{"formula": "GaZr6N4", "sg": "Cmcm", "case": "V_N^×, N-rich", "xc": "r2SCAN", "energy of formation [eV]": 3.38}
{"formula": "Sr2Cu2BN3", "sg": "P4/mmm", "xc": "a learned potential, on a structure that the potential relaxed and DFT didn't", "MLIP-relaxed volume (no DFT relaxation) [Å³ per atom]": 16.15, "E_f (MLIP energy and geometry, not DFT-relaxed) [eV atom⁻¹]": -0.700, "energy relative to competing phases from a machine-learning potential, on a geometry optimized with the potential but not with DFT [meV atom⁻¹]": 74}
{"formula": "KLaMgWO6", "sg": "Pc", "xc": "r2SCAN", "mean atomic volume [Å³ per atom]": 12.4}
{"formula": "AlTa3N4", "sg": "P6_3/mmc", "case": "(10-12) facet", "xc": "PBEsol", "surface energy γ [J/m²]": 2.83}
{"formula": "Zr2ON2", "sg": "P-3m1", "xc": "DD-r²SCANH with spin-orbit coupling", "difference between the lowest direct and fundamental band gaps (E_dir − Eg) in DD-r2SCANH [eV]": 0.63}
{"formula": "Na8SrZnW2N8", "sg": "C2", "xc": "derived from HSE06, and from the study of doping limits (r²SCAN, against HSE06's band edges)", "energy difference between the n-type and p-type doping limits [eV]": 0.57}
{"formula": "cubic yttria", "xc": "DD-RSH-CAM with spin-orbit coupling", "calculated band gap [eV]": 7.05, "lab value": "optical gap = 5.61 eV (polycrystal, Tauc analysis of the UV absorption edge)"}
{"formula": "KNa4Pt7Cu3", "sg": "C2/m", "xc": "r2SCAN", "mean atomic volume [Å³ per atom]": 17.3}
{"formula": "Na3Bi2SbSe6", "sg": "C2/m", "xc": "DD-r²SCANH with spin-orbit coupling", "difference between the lowest direct and fundamental band gaps (E_dir − Eg) in DD-r2SCANH [eV]": 0.07}
{"formula": "PtCu2Be9", "sg": "P-4m2", "xc": "r2SCAN", "magnetization M [μB/atom]": 0.00}
{"formula": "Ga23Sn2As11P12", "sg": "P3m1", "xc": "HSE06", "magnetization M [μB/atom]": 0.00}
{"formula": "GaAl2N3", "sg": "P3m1", "xc": "r2SCAN", "compression modulus [GPa]": 206}
{"formula": "TaMo2O8", "sg": "Cm", "xc": "r²SCAN+U+rVV10", "maximum local magnetic moment [μ_B]": 0.39, "net magnetization [T]": 0.00, "ferromagnetic stabilization energy relative to the lowest competing magnetic order [meV per magnetic atom]": -7}
{"formula": "Na2Ge2O5", "sg": "P21/c", "xc": "r2SCAN", "E_f [eV atom⁻¹]": -1.90}
{"formula": "CdBe3Se4", "sg": "Pna2_1", "case": "As_Se", "xc": "the study of a defect (r²SCAN+rVV10, along one configuration coordinate)", "Huang-Rhys factor of the defect": 7.7, "RT width of the acceptor PL band [eV]": 0.34}
{"formula": "Ca8Ni15SiO24(O2)7(OH)", "sg": "Pm", "xc": "r²SCAN+U", "compression modulus [GPa]": 86}
{"formula": "MnHf3Se7", "sg": "C2/m", "xc": "r²SCAN+rVV10", "maximum local magnetic moment [μ_B]": 4.30, "net magnetization [T]": 0.00, "ferromagnetic stabilization energy relative to the lowest competing magnetic order [meV per magnetic atom]": -126}
{"formula": "LaScGeTe", "sg": "P42/mmc", "xc": "r2SCAN", "mean atomic volume [Å³ per atom]": 28.6}
{"formula": "zircon lutetium orthovanadate", "xc": "r2SCAN", "mean atomic volume [Å³ per atom]": 12.8, "lab value": "volume = 12.80 Å³/atom (298 K, diffraction)"}
{"formula": "Zr2GeSiSbTe", "sg": "Pmm2", "xc": "r2SCAN", "mean atomic volume [Å³ per atom]": 21.1}
{"formula": "Hg", "sg": "P6/mmm", "xc": "r2SCAN", "E_f [eV atom⁻¹]": 0.00}
{"formula": "wurtzite-derived beta-copper gallium oxide", "xc": "r2SCAN", "mass density [g cm⁻³]": 5.76, "energy above the lowest-energy combination of other phases [meV atom⁻¹]": 174, "cohesive energy per atom [eV atom⁻¹]": 4.44, "lab value": "CuGaO2 (R-3m): density = 6.034 g/cm³ (X-ray)"}
{"formula": "ZnHfN2", "sg": "Pna2_1", "xc": "r2SCAN", "E_f [eV atom⁻¹]": -1.12}
{"formula": "NaTh2S3", "sg": "P-3m1", "xc": "r2SCAN", "mass density [g cm⁻³]": 6.80, "energy above the lowest-energy combination of other phases [meV atom⁻¹]": 42, "cohesive energy per atom [eV atom⁻¹]": 5.59, "DOS(EF) [per eV per atom]": 0.55}
{"formula": "Nd3InB24", "sg": "Im-3m", "xc": "r2SCAN", "remark": "4f levels left out", "calculated band gap [eV]": 0.00}
{"formula": "Pb2Y2O7", "sg": "Fd-3m", "xc": "r2SCAN", "compression modulus [GPa]": 158}
{"formula": "Ag11V12O36", "sg": "C2", "xc": "r²SCAN+U", "E_f [eV atom⁻¹]": -1.74}
{"formula": "TiVZnC", "sg": "P63mc", "xc": "r2SCAN", "remark": "the magnetic order is undecided", "maximum local magnetic moment [μ_B]": 0.13, "net magnetization [T]": 0.05, "unsigned degree of spin polarisation at EF [%]": 19, "ferromagnetic stabilization energy relative to the lowest competing magnetic order [meV per magnetic atom]": 1}
{"formula": "NaLiSc2Te4", "sg": "P-3m1", "xc": "r²SCAN+rVV10", "shear modulus μ [GPa]": 25, "Young's modulus (Y) [GPa]": 62}
{"formula": "Mg2AlNbO6", "sg": "R3", "case": "V_O^×, O-rich", "xc": "LDA", "energy of formation [eV]": 6.71}
{"formula": "CsLuY2Zr2N6", "sg": "P-3m1", "xc": "PBEsol", "magnetization M [μB/atom]": 0.00}
{"formula": "Sc7HfV7O28(CO4)", "sg": "Cm", "xc": "r2SCAN", "magnetization M [μB/atom]": 0.00}